{"compound": "ordered Sc0.25Ga0.5Al0.25N", "space_group": "Pm", "system": "ε_[010] = -1%, uniaxial", "method": "GGA-PBE", "remark": "doubtful", "hole mass (harmonic mean over directions) [m_e]": 0.591}
{"compound": "KYS2", "space_group": "R-3m", "system": "in the unit cell of KBiS2", "method": "DFT-LDA", "theoretical band gap [eV]": 2.32, "experiment": "KYS2 (R-3m): band gap = 4.01 eV (doped, band edge in photoluminescence excitation)"}
{"compound": "La3TaO7", "space_group": "C2221", "method": "GGA-PBEsol", "volume [Å³/atom]": 14.9}
{"compound": "ordered Ga0.5Al0.5P0.5As0.5", "space_group": "P3m1", "system": "(0001) plane strained biaxially by -1%", "method": "GGA-PBEsol", "mean electron mass [m_e]": 0.31}